Relaxed structures from a DFT study of Zn on Bi's site in SrBi2Ta2O9 (Cmc21)

They can include metastable forms and reference structures, such as a clean host or a free molecule. Learned potentials proposed many of the starting structures, and made any amorphous part.

A periodic cell (Bi35O162Sr18Ta36Zn, atomic moments summing to 0.9 μB), relaxed in r2SCAN with forces of up to 0.11 eV/Å left:
252
Lattice="12.5713 8.3291 0 12.5713 -8.3291 0 0 0 -16.6749" pbc="T T T"
Zn 6.144 1.437 -16.47
Bi 7.613 -1.317 -16.273
Bi 17.621 -1.234 -16.31
Bi 20.128 1.556 -16.279
Bi 17.612 4.32 -16.293
Bi 7.625 4.399 -16.302
O 10.458 -2.691 -15.529
O 14.681 -2.692 -15.514
O 2.135 0.062 -15.486
O 23.03 0.081 -15.517
O 10.472 2.865 -15.513
O 14.696 2.855 -15.513
O 10.865 -5.495 -15.39
O 14.353 -5.498 -15.379
O 10.871 0.058 -15.39
O 14.27 0.053 -15.394
O 10.894 5.611 -15.394
O 14.269 5.604 -15.396
O 6.333 0.07 -15.151
O 6.322 -2.694 -15.107
O 18.873 -2.688 -15.131
O 18.873 0.088 -15.106
O 6.447 2.801 -15.127
O 18.849 2.861 -15.093
O 12.558 -7.166 -14.088
O 12.569 -1.635 -14.083
O 8.628 -1.063 -14.123
O 16.528 -1.001 -14.108
O 21.202 1.775 -14.108
O 12.58 3.914 -14.074
O 8.645 4.574 -14.113
O 16.528 4.565 -14.117
Ta 10.494 -6.93 -14.001
Sr 12.589 -4.169 -13.993
Ta 10.498 -1.386 -14.006
Ta 14.684 -1.376 -14.011
Ta 2.17 1.408 -14
Sr 12.575 1.394 -13.99
Ta 10.495 4.182 -14.003
Ta 14.674 4.179 -14.009
Sr 12.589 6.971 -13.982
O 3.974 1.772 -13.826
Bi 17.613 -4.498 -13.599
Bi 7.564 -4.362 -13.502
Bi 5.029 -1.569 -13.506
Bi 20.104 -1.585 -13.513
Bi 7.602 1.187 -13.502
Bi 17.605 1.2 -13.528
O 10.471 -2.863 -12.737
O 14.68 -2.852 -12.737
O 2.074 -0.085 -12.727
O 23.04 -0.084 -12.73
O 10.451 2.697 -12.735
O 14.698 2.698 -12.737
O 10.873 -5.607 -12.607
O 14.221 -5.602 -12.615
O 10.868 -0.058 -12.616
O 14.268 -0.055 -12.619
O 10.891 5.497 -12.609
O 14.271 5.492 -12.615
O 6.297 -2.884 -12.324
O 18.831 -2.891 -12.329
O 6.296 -0.113 -12.341
O 18.867 -0.101 -12.321
O 6.355 2.66 -12.327
O 18.848 2.671 -12.317
O 16.522 -4.581 -11.385
O 3.953 -1.768 -11.371
O 8.627 -4.55 -11.322
O 12.573 -3.916 -11.281
O 21.197 -1.778 -11.323
O 8.635 0.988 -11.316
O 16.523 0.998 -11.331
O 12.572 1.632 -11.306
O 12.576 7.175 -11.278
Sr 12.579 -6.955 -11.213
Ta 10.482 -4.179 -11.224
Ta 14.68 -4.19 -11.246
Sr 12.583 -1.403 -11.203
Ta 10.485 1.376 -11.22
Ta 14.679 1.372 -11.231
Sr 12.582 4.156 -11.194
Ta 10.472 6.925 -11.225
Ta 14.667 6.931 -11.232
Bi 17.606 -1.236 -10.761
Bi 5.035 1.553 -10.767
Bi 7.528 4.335 -10.776
Bi 7.553 -1.23 -10.732
Bi 20.113 1.544 -10.74
Bi 17.609 4.322 -10.742
O 10.454 -2.693 -9.958
O 14.709 -2.707 -9.96
O 2.132 0.068 -9.95
O 23.027 0.075 -9.955
O 14.69 2.849 -9.956
O 10.462 2.853 -9.953
O 10.88 -5.5 -9.831
O 14.286 -5.503 -9.84
O 10.888 0.054 -9.832
O 14.271 0.051 -9.838
O 10.877 5.603 -9.832
O 14.286 5.601 -9.838
O 18.84 -2.695 -9.552
O 6.276 0.083 -9.556
O 18.872 0.078 -9.551
O 6.295 2.866 -9.566
O 6.3 -2.693 -9.545
O 18.846 2.857 -9.546
O 3.958 1.765 -8.555
O 12.579 -7.187 -8.525
O 12.579 -1.638 -8.52
Ta 14.681 -1.381 -8.452
O 8.63 -1.006 -8.549
O 16.527 -1.004 -8.545
O 21.2 1.773 -8.544
O 12.579 3.92 -8.518
O 16.528 4.543 -8.543
O 8.625 4.55 -8.535
Ta 10.48 -6.929 -8.448
Ta 14.681 -6.927 -8.45
Sr 12.587 -4.158 -8.431
Ta 10.48 -1.377 -8.448
Sr 12.583 1.399 -8.419
Ta 10.467 4.18 -8.446
Ta 14.676 4.175 -8.447
Sr 12.579 6.948 -8.427
Bi 7.544 -4.36 -7.964
Bi 17.605 -4.344 -7.983
Bi 5.027 -1.573 -7.966
Bi 20.113 -1.576 -7.973
Bi 7.538 1.203 -7.97
Bi 17.601 1.193 -7.966
O 10.461 -2.858 -7.18
O 14.698 -2.859 -7.177
O 2.125 -0.078 -7.175
O 23.037 -0.08 -7.178
O 10.459 2.695 -7.178
O 14.691 2.696 -7.176
O 10.884 -5.609 -7.057
O 14.277 -5.608 -7.058
O 10.88 -0.055 -7.056
O 14.278 -0.056 -7.057
O 10.883 5.497 -7.055
O 14.277 5.499 -7.059
O 6.297 -2.878 -6.763
O 18.84 -2.874 -6.777
O 6.277 -0.108 -6.775
O 18.877 -0.099 -6.766
O 6.3 2.684 -6.786
O 18.841 2.678 -6.765
O 8.629 -4.555 -5.771
O 16.526 -4.564 -5.763
O 3.953 -1.78 -5.771
O 21.202 -1.773 -5.774
O 8.623 0.997 -5.758
O 16.526 1 -5.769
Ta 10.479 -4.18 -5.67
Ta 14.677 -4.178 -5.666
O 12.578 -3.919 -5.744
Ta 10.472 1.375 -5.669
Ta 14.68 1.378 -5.664
O 12.577 1.634 -5.736
Ta 10.478 6.928 -5.67
Ta 14.675 6.931 -5.669
O 12.579 7.187 -5.745
Sr 12.582 -6.95 -5.645
Sr 12.577 -1.394 -5.648
Sr 12.579 4.154 -5.65
Bi 7.532 -1.251 -5.21
Bi 17.608 -1.224 -5.187
Bi 5.025 1.583 -5.191
Bi 20.106 1.558 -5.187
Bi 7.549 4.339 -5.19
Bi 17.598 4.338 -5.182
O 10.451 -2.697 -4.405
O 14.686 -2.694 -4.4
O 2.121 0.076 -4.394
O 23.037 0.08 -4.399
O 10.457 2.854 -4.397
O 14.717 2.862 -4.394
O 10.884 -5.497 -4.277
O 14.268 -5.498 -4.276
O 10.871 0.059 -4.275
O 14.27 0.057 -4.276
O 10.886 5.607 -4.278
O 14.267 5.606 -4.282
O 6.291 -2.688 -3.99
O 18.859 -2.677 -4.011
O 6.283 0.08 -3.998
O 18.872 0.085 -3.986
O 6.355 2.817 -3.999
O 18.842 2.865 -3.986
O 12.582 -7.177 -2.957
O 12.555 -1.615 -2.97
O 8.617 -1.003 -3.009
O 16.522 -1.01 -2.978
O 3.955 1.783 -3.028
O 21.203 1.784 -2.987
O 12.58 3.915 -2.968
O 8.631 4.554 -3.002
O 16.518 4.623 -2.956
Ta 10.482 -6.926 -2.889
Ta 14.684 -6.927 -2.885
Sr 12.583 -4.151 -2.857
Ta 10.475 -1.379 -2.894
Ta 14.673 -1.372 -2.889
Sr 12.565 1.396 -2.861
Ta 10.477 4.18 -2.888
Ta 14.663 4.19 -2.881
Sr 12.579 6.96 -2.868
Bi 7.586 1.198 -2.568
Bi 7.559 -4.363 -2.404
Bi 5.017 -1.596 -2.365
Bi 20.114 -1.564 -2.436
Bi 17.604 1.201 -2.392
Bi 17.591 -4.376 -2.314
O 10.463 -2.858 -1.626
O 14.63 -2.841 -1.623
O 2.126 -0.081 -1.618
O 23.037 -0.082 -1.624
O 10.456 2.699 -1.619
O 14.695 2.707 -1.618
O 10.883 -5.611 -1.496
O 14.298 -5.6 -1.495
O 10.836 -0.053 -1.49
O 14.264 -0.047 -1.503
O 10.887 5.498 -1.498
O 14.247 5.504 -1.499
O 18.871 -2.87 -1.22
O 6.329 -2.849 -1.194
O 18.88 -0.101 -1.214
O 6.32 -0.013 -1.178
O 6.392 2.663 -1.245
O 18.847 2.688 -1.204
O 16.553 -4.395 -0.283
O 8.627 -4.543 -0.215
O 12.572 -3.94 -0.165
O 3.942 -1.826 -0.248
O 21.211 -1.773 -0.2
O 16.518 1.003 -0.219
O 12.572 1.632 -0.181
O 12.584 7.202 -0.179
Sr 12.599 -6.931 -0.069
Ta 10.485 -4.181 -0.111
Ta 14.714 -4.175 -0.111
Ta 2.107 -1.389 -0.102
Sr 12.574 -1.403 -0.093
O 8.595 1.057 -0.132
Ta 10.447 1.378 -0.104
Ta 14.669 1.375 -0.112
Sr 12.576 4.15 -0.087
Ta 10.491 6.937 -0.11

A periodic cell (Bi35O162Sr18Ta36Zn, charge +2, atomic moments summing to 0.9 μB), relaxed in r2SCAN:
252
Lattice="12.5713 8.3291 0 12.5713 -8.3291 0 0 0 -16.6749" pbc="T T T"
Bi 7.491 -1.196 -16.296
Bi 17.541 -1.181 -16.257
Bi 20.089 1.539 -16.288
Bi 17.584 4.321 -16.3
Bi 7.624 4.346 -16.144
Zn 5.199 1.496 -15.697
O 10.465 -2.711 -15.524
O 14.774 -2.731 -15.53
O 2.042 0.042 -15.507
O 23.018 0.064 -15.526
O 14.672 2.837 -15.508
O 10.434 2.859 -15.528
O 10.876 -5.493 -15.414
O 14.236 -5.505 -15.409
O 14.265 0.033 -15.405
O 10.858 0.055 -15.39
O 10.881 5.603 -15.405
O 14.252 5.584 -15.407
O 6.278 -2.706 -15.102
O 18.856 -2.661 -15.121
O 18.841 0.105 -15.097
O 18.824 2.857 -15.106
O 6.239 0.026 -15.037
O 6.421 2.895 -14.982
O 3.94 1.729 -14.184
O 8.647 4.594 -14.16
O 12.557 -7.176 -14.077
O 12.595 -1.66 -14.118
O 8.619 -1.04 -14.091
O 16.517 -1.002 -14.132
O 21.183 1.76 -14.136
O 12.548 3.906 -14.085
O 16.519 4.52 -14.116
Ta 14.661 -6.939 -14.026
Ta 10.46 -1.384 -14.011
Ta 14.658 -1.385 -14
Sr 12.576 1.382 -13.99
Ta 23.032 1.392 -14.014
Ta 10.519 4.169 -14
Ta 14.68 4.177 -14.01
Sr 12.575 6.958 -13.989
Sr 12.538 -4.175 -13.932
Bi 7.523 -4.322 -13.538
Bi 17.65 -4.329 -13.509
Bi 5.043 -1.535 -13.537
Bi 20.119 -1.509 -13.493
Bi 7.571 1.211 -13.466
Bi 17.582 1.243 -13.514
O 10.475 -2.864 -12.737
O 14.682 -2.862 -12.734
O 2.113 -0.077 -12.736
O 23.009 -0.087 -12.748
O 10.429 2.686 -12.746
O 14.672 2.694 -12.736
O 10.842 -5.618 -12.617
O 14.296 -5.618 -12.626
O 10.887 -0.07 -12.623
O 14.272 -0.066 -12.619
O 10.87 5.489 -12.614
O 14.264 5.495 -12.624
O 6.301 -2.857 -12.328
O 18.865 -2.868 -12.34
O 6.26 -0.09 -12.298
O 18.856 -0.077 -12.326
O 6.313 2.674 -12.275
O 18.833 2.696 -12.333
O 8.606 -4.542 -11.322
O 16.53 -4.544 -11.303
O 12.566 -3.95 -11.301
O 3.941 -1.78 -11.292
O 21.188 -1.767 -11.336
O 8.629 0.987 -11.321
O 16.515 1 -11.32
O 12.566 1.627 -11.309
O 12.559 7.184 -11.309
Sr 12.569 -6.945 -11.204
Ta 10.456 -4.184 -11.222
Ta 14.684 -4.19 -11.226
Sr 12.571 -1.421 -11.199
Ta 10.484 1.364 -11.225
Ta 14.665 1.373 -11.224
Sr 12.575 4.153 -11.196
Ta 10.475 6.93 -11.227
Ta 14.67 6.928 -11.231
Bi 20.116 1.581 -10.76
Bi 17.587 4.36 -10.761
Bi 7.537 -1.219 -10.74
Bi 17.584 -1.205 -10.739
Bi 5.023 1.558 -10.726
Bi 7.552 4.336 -10.736
O 10.451 -2.702 -9.955
O 14.678 -2.709 -9.956
O 2.098 0.073 -9.953
O 23.026 0.075 -9.956
O 10.454 2.846 -9.964
O 14.68 2.847 -9.955
O 10.86 -5.506 -9.836
O 14.271 -5.51 -9.836
O 10.88 0.044 -9.839
O 14.261 0.044 -9.841
O 10.866 5.6 -9.843
O 14.255 5.6 -9.842
O 18.838 -2.688 -9.553
O 18.872 0.095 -9.563
O 18.828 2.863 -9.553
O 6.289 -2.685 -9.545
O 6.273 0.097 -9.539
O 6.298 2.878 -9.52
O 16.52 -1.008 -8.563
O 21.179 1.778 -8.56
O 8.622 4.549 -8.55
O 16.516 4.55 -8.552
O 12.563 -7.172 -8.498
O 12.572 -1.647 -8.511
Ta 14.671 -1.386 -8.451
O 8.621 -0.997 -8.534
O 3.952 1.761 -8.544
O 12.566 3.911 -8.524
Ta 10.475 4.17 -8.451
Ta 14.668 4.18 -8.454
Sr 12.567 -4.17 -8.429
Ta 10.468 -1.38 -8.45
Ta 2.104 1.394 -8.449
Sr 12.574 1.39 -8.427
Ta 23.026 1.398 -8.447
Sr 12.564 6.955 -8.433
Bi 7.532 -4.339 -7.978
Bi 17.633 -4.335 -7.978
Bi 5.004 -1.557 -7.991
Bi 20.134 -1.557 -8.009
Bi 7.545 1.21 -7.963
Bi 17.614 1.256 -8.028
O 10.442 -2.853 -7.171
O 14.7 -2.858 -7.162
O 2.111 -0.082 -7.177
O 22.994 -0.084 -7.177
O 10.457 2.687 -7.18
O 14.688 2.695 -7.178
O 10.843 -5.606 -7.056
O 10.881 -0.058 -7.063
O 14.273 -0.064 -7.061
O 10.869 5.492 -7.066
O 14.26 5.495 -7.064
O 14.296 -5.603 -7.048
O 18.871 -2.854 -6.809
O 6.289 -2.847 -6.769
O 6.278 -0.119 -6.791
O 18.889 -0.065 -6.818
O 18.826 2.696 -6.785
O 6.31 2.701 -6.743
O 8.593 -4.531 -5.769
O 3.938 -1.769 -5.769
O 21.194 -1.829 -5.764
O 8.622 0.989 -5.766
O 16.522 0.986 -5.783
O 12.553 7.181 -5.767
Sr 12.555 -6.953 -5.654
Ta 10.446 -4.182 -5.677
Ta 14.662 -4.188 -5.665
O 12.546 -3.929 -5.738
Sr 12.574 -1.406 -5.668
Ta 10.465 1.359 -5.677
Ta 14.665 1.374 -5.68
O 12.586 1.612 -5.739
Sr 12.569 4.141 -5.66
Ta 10.475 6.918 -5.672
Ta 14.658 6.92 -5.676
O 16.525 -4.514 -5.61
Bi 7.503 -1.274 -5.291
Bi 17.583 -1.118 -5.315
Bi 7.596 4.354 -5.259
Bi 20.1 1.573 -5.203
Bi 17.56 4.355 -5.187
Bi 5.025 1.579 -5.146
O 10.418 -2.707 -4.378
O 14.606 -2.724 -4.374
O 2.05 0.056 -4.391
O 23.026 0.068 -4.389
O 10.463 2.838 -4.409
O 14.691 2.837 -4.395
O 10.848 -5.507 -4.285
O 14.227 -5.515 -4.278
O 10.881 0.037 -4.282
O 14.288 0.03 -4.277
O 10.902 5.597 -4.295
O 14.255 5.589 -4.292
O 18.807 -2.69 -4.087
O 6.288 -2.689 -4.001
O 6.313 0.083 -4.037
O 18.848 0.098 -4.04
O 18.805 2.862 -3.996
O 6.271 2.929 -3.914
O 3.926 1.735 -3.102
O 8.642 4.579 -3.077
O 16.545 -1.152 -3.008
O 21.173 1.782 -3.004
O 12.568 3.903 -2.966
O 16.51 4.554 -3.004
O 12.548 -7.158 -2.914
Sr 12.542 -4.173 -2.926
Bi 17.534 -3.996 -2.857
O 12.534 -1.639 -2.927
Ta 10.517 -1.387 -2.888
Ta 14.688 -1.38 -2.895
O 8.629 -0.908 -2.933
Ta 2.099 1.39 -2.901
Sr 12.576 1.395 -2.875
Ta 23.015 1.399 -2.893
Ta 10.477 4.167 -2.908
Ta 14.665 4.171 -2.895
Sr 12.568 6.957 -2.884
Bi 7.476 -4.342 -2.457
Bi 7.626 0.976 -2.472
Bi 4.991 -1.555 -2.37
Bi 20.15 -1.64 -2.355
Bi 17.626 1.17 -2.412
O 10.43 -2.86 -1.605
O 14.689 -2.865 -1.613
O 2.101 -0.085 -1.617
O 22.985 -0.075 -1.613
O 10.443 2.691 -1.627
O 14.693 2.693 -1.612
O 10.846 -5.581 -1.49
O 14.337 -5.595 -1.485
O 14.287 -0.061 -1.513
O 10.866 -0.049 -1.496
O 10.859 5.49 -1.517
O 14.255 5.494 -1.511
O 18.859 -3.097 -1.376
O 6.267 -2.879 -1.217
O 18.864 -0.164 -1.208
O 6.256 -0.075 -1.225
O 18.826 2.647 -1.235
O 4.741 2.717 -0.58
O 16.615 -4.54 -0.16
O 12.596 -3.888 -0.181
O 3.936 -1.793 -0.223
O 21.176 -1.828 -0.242
O 8.608 0.988 -0.216
O 16.523 0.967 -0.173
O 12.571 1.608 -0.182
O 12.54 7.166 -0.215
Sr 12.542 -6.988 -0.109
O 8.544 -4.529 -0.149
Ta 10.355 -4.193 -0.109
Ta 14.465 -4.154 -0.114
Sr 12.542 -1.338 -0.082
Ta 10.451 1.38 -0.115
Ta 14.672 1.372 -0.11
Sr 12.567 4.141 -0.109
Ta 10.48 6.912 -0.12
Ta 14.664 6.919 -0.121

A periodic cell (Bi15O72Sr8Ta16Zn, charge -1), relaxed in r2SCAN with forces of up to 0.20 eV/Å left:
112
Lattice="0 0 -11.1166 0 11.1055 -5.5583 12.5713 -2.7764 0" pbc="T T T"
O 10.482 8.406 -15.528
O 1.665 8.361 -15.421
O 6.265 8.462 -15.115
O 8.627 4.553 -14.113
O 0.003 6.686 -14.056
O 3.932 7.348 -14.13
Ta 10.474 4.186 -14.016
Ta 2.095 6.953 -14.014
Sr 0.013 9.758 -14.007
Bi 5.02 9.595 -13.563
Bi 7.5 6.774 -13.533
Bi 4.973 3.895 -13.373
O 10.436 2.693 -12.759
O 10.44 8.241 -12.76
O 2.143 5.466 -12.74
O 1.685 2.733 -12.633
O 10.881 5.502 -12.628
O 1.698 8.284 -12.634
O 6.269 8.244 -12.359
O 6.274 5.448 -12.314
O 6.187 2.573 -12.193
O 8.621 1.005 -11.326
O 12.55 1.645 -11.324
O 3.933 3.72 -11.258
O 8.635 6.569 -11.294
O 3.951 9.331 -11.331
Ta 2.108 9.723 -11.255
O 0.021 9.991 -11.346
Sr 12.557 -1.401 -11.212
Ta 10.473 1.385 -11.239
Ta 2.106 4.136 -11.229
Sr 0.011 6.933 -11.223
Ta 10.48 6.94 -11.244
Bi 5.033 7.153 -10.764
Bi 7.492 -1.132 -10.748
Bi 7.596 4.388 -10.693
Zn 5.319 1.808 -10.476
O 2.015 0.038 -9.961
O 10.431 2.863 -9.973
O 2.098 5.618 -9.964
O 10.494 8.409 -9.973
O 10.873 0.052 -9.851
O 1.629 2.822 -9.859
O 10.924 5.608 -9.866
O 1.699 8.382 -9.861
O 6.236 0.193 -9.594
O 6.284 5.701 -9.551
O 6.288 8.462 -9.562
O 6.472 2.995 -9.369
O 3.973 1.754 -8.826
O 8.673 4.649 -8.582
O 3.945 7.298 -8.562
Ta 10.461 -1.37 -8.461
O 8.621 -1.003 -8.547
O 0.001 1.168 -8.477
Ta 2.164 1.412 -8.518
O 12.565 3.902 -8.54
Ta 10.499 4.187 -8.461
Ta 2.103 6.954 -8.468
Sr 0.005 4.156 -8.424
Sr 0.005 9.739 -8.448
Bi 7.493 1.261 -8.014
Bi 5.092 4.048 -7.993
Bi 7.555 6.81 -7.959
Bi 5.016 9.556 -7.973
O 2.195 -0.066 -7.209
O 10.432 2.701 -7.194
O 2.112 5.481 -7.186
O 10.434 8.245 -7.204
O 10.844 -0.048 -7.062
O 1.8 2.718 -7.092
O 10.898 5.495 -7.068
O 1.678 8.27 -7.082
O 6.248 -0.074 -6.795
O 6.308 5.45 -6.794
O 6.26 8.208 -6.781
O 6.272 2.68 -6.726
O 0.008 4.385 -5.785
O 8.635 6.54 -5.784
O 12.555 7.183 -5.79
O 3.922 9.299 -5.765
O 8.617 1.018 -5.707
Sr 0.019 1.405 -5.691
Ta 10.457 1.379 -5.678
O 3.971 3.829 -5.717
Ta 2.125 4.155 -5.68
Sr 0.003 6.913 -5.657
Ta 10.479 6.932 -5.686
Ta 2.087 9.695 -5.687
Bi 7.529 -1.156 -5.197
Bi 5.011 1.603 -5.162
Bi 7.519 4.343 -5.152
Bi 5.007 7.133 -5.186
O 2.115 0.081 -4.411
O 10.492 2.865 -4.412
O 2.092 5.627 -4.403
O 10.898 0.053 -4.295
O 1.692 2.822 -4.304
O 10.889 5.605 -4.292
O 6.248 0.123 -4.004
O 6.278 5.694 -4.007
O 6.277 2.887 -3.927
O 8.63 -1.004 -3.044
O 0.006 1.145 -2.958
O 3.929 1.78 -2.999
Ta 10.465 -1.365 -2.91
Ta 2.083 1.397 -2.895
Sr 0 4.173 -2.883
Bi 7.468 1.246 -2.345
O 2.117 -0.09 -1.638
O 10.867 -0.056 -1.513
O 6.285 -0.18 -1.274

A periodic cell (Bi15O72Sr8Ta16Zn, charge +1), relaxed in r2SCAN with forces of up to 0.34 eV/Å left:
112
Lattice="0 0 -11.1166 0 11.1055 -5.5583 12.5713 -2.7764 0" pbc="T T T"
O 10.421 8.384 -15.477
O 1.728 8.377 -15.377
O 6.307 8.453 -15.114
O 8.629 4.542 -14.063
O 0.05 6.675 -14.052
O 3.962 7.381 -14.084
Ta 10.464 4.187 -13.998
Ta 2.115 6.95 -13.99
Sr 0.024 9.729 -13.987
Bi 5.081 3.915 -13.612
Bi 7.517 6.8 -13.627
Bi 5.002 9.539 -13.532
O 10.529 2.713 -12.693
O 2.246 5.434 -12.716
O 10.422 8.255 -12.7
O 1.774 2.717 -12.587
O 10.895 5.504 -12.614
O 1.702 8.248 -12.579
O 6.391 2.678 -12.458
O 6.29 5.489 -12.383
O 6.286 8.229 -12.348
O 3.955 9.373 -11.354
O 8.596 1.049 -11.327
O 4.094 3.867 -11.275
O 0.082 4.372 -11.258
O 8.633 6.445 -11.29
O 12.536 7.156 -11.258
Sr 0.029 1.379 -11.183
Ta 10.417 1.373 -11.223
Ta 2.039 4.171 -11.203
Sr 12.556 4.156 -11.183
Ta 10.52 6.924 -11.212
Ta 2.105 9.696 -11.214
Zn 5.668 1.427 -11.045
Bi 7.607 4.561 -10.875
Bi 7.529 -1.164 -10.768
Bi 5.008 7.098 -10.769
O 4.681 2.959 -10.301
O 2.157 0.071 -9.893
O 10.496 2.829 -9.93
O 2.127 5.64 -9.947
O 10.454 8.379 -9.925
O 10.864 0.048 -9.85
O 1.847 2.828 -9.79
O 10.878 5.58 -9.825
O 1.698 8.38 -9.822
O 6.317 0.246 -9.636
O 6.25 5.611 -9.591
O 6.284 8.388 -9.557
O 8.617 4.546 -8.562
O 12.537 -1.616 -8.528
O 8.629 -0.962 -8.515
O 0.009 6.696 -8.482
O 3.954 7.328 -8.541
Ta 10.507 -1.38 -8.435
Ta 2.166 1.407 -8.387
Sr 12.563 1.397 -8.417
Ta 10.463 4.179 -8.432
Ta 2.099 6.967 -8.417
Sr 0.012 9.729 -8.394
O 3.941 1.728 -7.997
Bi 7.494 6.747 -7.973
Bi 5.008 9.541 -7.969
Bi 7.663 1.095 -7.938
Bi 4.829 3.924 -7.865
O 10.445 2.697 -7.153
O 2.143 5.452 -7.182
O 1.987 -0.106 -7.149
O 10.476 8.258 -7.145
O 10.884 -0.044 -7.044
O 1.601 2.736 -7.033
O 10.871 5.501 -7.045
O 1.716 8.278 -7.03
O 6.332 2.708 -6.906
O 6.319 -0.116 -6.784
O 6.203 5.477 -6.763
O 6.294 8.257 -6.772
O 8.624 0.984 -5.781
O 3.929 3.758 -5.804
O 8.618 6.556 -5.766
O 3.964 9.322 -5.774
Ta 10.48 1.377 -5.652
O 0 4.446 -5.7
Ta 10.463 6.929 -5.657
O 0.014 9.963 -5.699
Sr 0.005 1.359 -5.626
Ta 2.052 4.148 -5.649
Sr 0.011 6.961 -5.627
Ta 2.126 9.732 -5.63
Bi 5.044 1.511 -5.325
Bi 7.521 4.355 -5.285
Bi 7.546 -1.286 -5.181
Bi 5.015 7.148 -5.211
O 2.099 0.059 -4.375
O 10.449 2.826 -4.353
O 2.156 5.623 -4.382
O 10.878 0.038 -4.273
O 1.694 2.826 -4.263
O 10.882 5.584 -4.271
O 6.319 2.842 -4.112
O 6.273 0.061 -4.039
O 6.281 5.652 -4.016
O 3.969 1.762 -3.059
O 8.63 -1.042 -2.997
Ta 10.482 -1.38 -2.87
O 0.01 1.159 -2.93
Ta 2.135 1.396 -2.875
Sr 12.568 1.386 -2.86
Bi 7.551 1.211 -2.559
O 2.13 -0.079 -1.598
O 10.873 -0.037 -1.486
O 6.275 -0.055 -1.261

A periodic cell (Bi15O72Sr8Ta16Zn, charge +1), relaxed in r2SCAN with forces of up to 0.27 eV/Å left:
112
Lattice="0 0 -11.1166 0 11.1055 -5.5583 12.5713 -2.7764 0" pbc="T T T"
O 10.513 8.372 -15.513
O 1.708 8.357 -15.418
O 6.312 8.512 -15.13
O 8.639 4.505 -14.16
O 3.964 7.345 -14.18
Ta 10.497 4.171 -14.002
O 0.037 6.703 -14.014
Ta 2.127 6.931 -14.005
Sr 0.02 9.723 -14.002
Bi 5.03 9.559 -13.606
Bi 7.491 6.609 -13.518
Bi 4.924 3.67 -13.372
O 10.476 2.714 -12.697
O 2.247 5.454 -12.722
O 10.345 8.26 -12.732
O 1.748 2.726 -12.642
O 10.846 5.509 -12.629
O 1.742 8.266 -12.624
O 6.243 8.164 -12.364
O 6.291 5.228 -12.33
O 5.862 1.99 -12.111
O 12.544 7.179 -11.366
O 0.079 4.403 -11.316
Sr 0.005 1.379 -11.221
Ta 10.454 1.375 -11.2
O 3.97 3.593 -11.234
Ta 2.117 4.129 -11.207
O 8.619 6.504 -11.241
Sr 0.001 6.922 -11.234
Ta 10.481 6.928 -11.236
O 3.948 9.322 -11.237
Ta 2.104 9.69 -11.242
O 8.645 1.075 -11.035
Bi 4.985 7.103 -10.787
Bi 7.501 -0.963 -10.719
Bi 7.644 4.401 -10.624
Zn 5.041 1.867 -10.297
O 2.03 0.044 -9.933
O 10.559 2.851 -9.915
O 2.204 5.607 -9.933
O 1.652 8.352 -9.86
O 10.484 8.394 -9.945
O 10.956 0.03 -9.848
O 1.656 2.8 -9.835
O 10.921 5.59 -9.848
O 6.145 0.235 -9.575
O 6.264 8.434 -9.631
O 6.292 5.712 -9.541
O 6.41 2.996 -9.345
O 8.615 -1.006 -8.786
O 3.945 1.777 -8.627
O 8.672 4.626 -8.556
O 3.94 7.478 -8.565
Ta 10.463 -1.392 -8.482
Ta 2.118 1.397 -8.465
O 0.045 6.663 -8.479
O 12.531 -1.626 -8.424
Sr 12.566 1.365 -8.423
Ta 10.509 4.184 -8.438
Ta 2.068 6.95 -8.444
Sr 0.009 9.735 -8.44
Bi 7.443 1.343 -8.093
Bi 4.924 9.456 -8.086
Bi 7.556 6.867 -7.973
Bi 5.048 4.087 -7.936
O 2.157 -0.082 -7.175
O 2.188 5.482 -7.165
O 10.395 8.248 -7.183
O 10.71 -0.049 -7.059
O 1.734 2.716 -7.07
O 10.399 2.718 -7.144
O 10.931 5.493 -7.064
O 1.699 8.274 -7.065
O 6.319 -0.14 -6.87
O 6.288 8.351 -6.858
O 6.295 5.521 -6.796
O 6.264 2.693 -6.73
O 12.565 1.606 -5.812
O 8.643 6.495 -5.781
O 12.565 7.181 -5.779
O 3.946 9.352 -5.824
Sr 12.555 -1.4 -5.697
Ta 10.477 1.37 -5.664
O 3.954 3.738 -5.698
Ta 2.106 4.129 -5.666
Ta 10.498 6.914 -5.68
Ta 2.099 9.704 -5.674
Sr 0.024 6.913 -5.631
Bi 7.52 -1.319 -5.363
O 8.619 1.06 -5.406
Bi 4.989 1.55 -5.236
Bi 7.543 4.411 -5.207
Bi 5.045 7.196 -5.179
O 2.01 0.042 -4.391
O 10.56 2.825 -4.355
O 2.072 5.594 -4.381
O 10.938 0.036 -4.276
O 1.637 2.805 -4.302
O 10.901 5.58 -4.29
O 6.338 0.043 -4.144
O 6.257 5.668 -4.028
O 6.322 2.765 -3.925
O 8.617 -0.954 -3.079
Bi 7.815 1.206 -3.068
O 3.898 1.725 -3.132
O 12.54 -1.622 -2.887
Ta 10.476 -1.375 -2.899
Ta 2.05 1.38 -2.904
Sr 0.006 4.177 -2.852
O 2.103 -0.086 -1.63
O 10.798 -0.038 -1.49
O 6.252 0.663 -1.519
